DFT results

Q: What does DFT-HSE06 give for the (11-20) surface of Sr-Al compound SrAl in R-3m, rhombohedral (6.7 Å thick film)?
A: The vacuum work function is 3.1 eV.

Task: estimate the DFT-PBEsol result for an Al substitutional on Zn in Pd-Au-Zn compound Pd7Au3Zn2 in Fmmm, orthorhombic (site fraction 1/6).
Answer: density of states within about 0.4 eV of the Fermi energy 0.695 states/eV per atom

Q: What does DFT-PBEsol give for the Y-Zn-Al compound Y3Zn2Al3 in Cmcm, orthorhombic?
A: The lowest optical phonon frequency at Γ (imaginary shown as negative) is 55.13 cm-1.

Q: What does DFT-HSE06 give for Ti2Ru in Cmcm?
A: The density of states within about 0.2 eV of the Fermi energy is 0.572 states/eV per atom.

Task: estimate the DFT-PBEsol result for the Zr-Fe-Ga compound ZrFeGa in P-62m, hexagonal.
Answer: mean atomic volume 15 Å3/atom

Task: estimate the r2SCAN+SOC result for Au5Ga2Ge2 in C2/m.
Answer: density of states within about 0.4 eV of the Fermi energy 0.344 states/eV per atom

Q: What does DFT-PBEsol give for CaZnO2 in Pnma?
A: The E_f is -2.3 eV/atom.

Q: What does DFT-PBEsol give for the cesium potassium silver antimonide Cs3K2AgSb2 in R-3m, rhombohedral?
A: The lowest optical phonon frequency at Γ (imaginary shown as negative) is 34.50 cm-1.

Q: What does DFT-HSE06 give for a La substitutional on Sr (14-fold site) in Sr-Al compound Sr5Al6 in P-6m2, hexagonal (site fraction 1/20)?
A: The density of states within about 0.4 eV of the Fermi energy is 0.478 states/eV per atom.

Q: What does HSE06+D3(BJ) give for the aluminum indium selenide Al3InSe4 in Cm, monoclinic?
A: The computed band gap is 1.9 eV.

Task: estimate the DFT-HSE06 result for a neutral Rh monovacancy in Ti-Rh-Al compound TiRh2Al8 in Immm, orthorhombic (relative to the pure elements, supercell of 33 atoms) (remark: doubtful: it includes the strain energy of another functional's geometry).
Answer: defect formation energy 4.1 eV

Task: estimate the DFT-HSE06 result for a Si substitutional on Ge in titanium vanadium germanide TiVGe in P4/nmm, tetragonal (site fraction 1/8).
Answer: density of states within about 0.4 eV of the Fermi energy 0.413 states/eV per atom

Task: estimate the DFT (LDA) result for B2 MnRh.
Answer: density of states within about 0.4 eV of the Fermi energy 0.873 states/eV per atom, spin polarisation near the Fermi level 54.45 % and maximum spin magnetic moment on a single atom 3.240 Bohr magnetons
Measurements on MnRh (tetragonal CuAu (L1_0) type, P4/mmm) find an ordered moment of 2.3 μB (for Mn, 77 K, neutron diffraction).

Q: What does DFT-r2SCAN give for Ti7Sn4 in C2/m?
A: The density of states within about 0.4 eV of the Fermi energy is 0.962 states/eV per atom.

Task: estimate the DFT-r2SCAN result for a neutral Br monovacancy (6-fold site) in potassium gallium bromide K4GaBr5 in I4, tetragonal (30-atom simulation cell).
Answer: total spin magnetic moment of the cell 1 Bohr magnetons and maximum spin magnetic moment on a single atom 0.238 Bohr magnetons

Task: estimate the BEEF-vdW result for a neutral H interstitial in Y2Fe3Al in P63/mmc (36-atom cell, from the pure elements) (remark: doubtful: it includes the strain energy of another functional's geometry).
Answer: defect formation energy -0.3 eV

Task: estimate the r2SCAN+D3(BJ) result for the Ti-Sn compound Ti2Sn in Cmcm, orthorhombic.
Answer: mean atomic volume 18 Å3/atom
Measurements on Ti2Sn (P63/mmc) find a volume of 17.81 Å³/atom (diffraction).

Q: What does DFT-r2SCAN give for CaWF6 in Fm-3m?
A: The mean atomic volume is 19 Å3/atom.

Task: estimate the MS1 result for a neutral Ge-on-Si antisite defect in MoGeSi in P4/nmm, tetragonal (24-atom simulation cell).
Answer: density of states within about 0.4 eV of the Fermi energy 0.129 states/eV per atom

Q: What does DFT-PBEsol give for BaPbHgO2Br2(010) in Cm, monoclinic (6.2 Å thick film)?
A: The surface formation energy is 0.4 J m-2.

Task: estimate the DFT-PBEsol result for the (100) surface of W-Ag compound W7Ag in Cmmm, orthorhombic (4.7 Å thick film).
Answer: surface formation energy 3.5 J m-2

Q: What does MACE-MPA-0 (machine-learned potential) give for the Ta-Ti-Mo compound TaTi2Mo5 in P4_2/mmc, tetragonal?
A: The elastic tensor component C44 is 38.94 GPa, the highest zone-center phonon frequency of the computed cell is 251.5 cm-1, the VRH Poisson's ratio is 0.370, the polycrystalline P-wave velocity is 5.494 km s⁻¹, the isotropic aggregate VS is 2.493 km s⁻¹ and the elastic-constant Debye temperature TD is 331.2 K.

Task: estimate the DFT-r2SCAN result for a neutral Br monovacancy (site 2 of 3) in lithium thallium manganese bromide Li2TlMnBr6 in P-1, triclinic (30-atom simulation cell).
Answer: computed largest energy gap near the Fermi level 2.045 eV and computed E_LUMO − E_HOMO 0.000 eV

Task: estimate the DFT-r2SCAN result for CoNiCu2 in R-3m (remark: doubtful: it includes the strain energy of another functional's geometry).
Answer: E_f 0.1 eV/atom

Q: What does r2SCAN+rVV10 give for the yttrium nickel fluoride Y2NiF8 in C2/m, monoclinic?
A: The magnetization M is 0.2 μ_B/atom.

Q: What does DFT-PBEsol give for a Mn substitutional on Rh in Zr-Rh-Au compound ZrRhAu in I4mm, tetragonal (site fraction 1/9)?
A: The substitutional energy is 1.1 eV.

Q: What does SOGGA11 give for a neutral Mo-on-Zn antisite defect in Mo-Zn compound MoZn3 in Pm-3m, cubic (32-atom host supercell, Zn-rich regime)?
A: The defect formation energy is 1.0 eV.

Q: What does DFT-r2SCAN give for a Cl substitutional on P in Y6SbP2Se3 in P-1, triclinic (site fraction 1/6)?
A: The length of lattice vector a is 4.102 angstrom, the b lattice parameter is 8.257 angstrom, the c is 9.223 angstrom, the ⟨d⟩ from the doped site to its 6 NNs is 3.031 angstrom and the ΔV/V (per-atom volumes) is 0.154 %.

Q: What does r2SCAN+D3(BJ) give for the niobium tungsten telluride NbWTe4 in Cm, monoclinic?
A: The average interlayer spacing is 6.880 angstrom.

Task: estimate the r2SCAN+rVV10 result for Se8TeO3 in C2, monoclinic (remark: doubtful).
Answer: absorption edge at α = 10 μm⁻¹ 1.973 eV

Q: What does mTASK give for a Sb substitutional on Te in Cs2TeO3 in P3, trigonal (site fraction 1/6)?
A: The computed largest energy gap near the Fermi level is 3.715 eV and the computed E_LUMO − E_HOMO is 1.620 eV.

Q: What does DFT-PBEsol give for a neutral Te-on-Li antisite in LiNbTe2 in P63/mmc (32-atom cell, from the pure elements)?
A: The defect formation energy is 4.4 eV.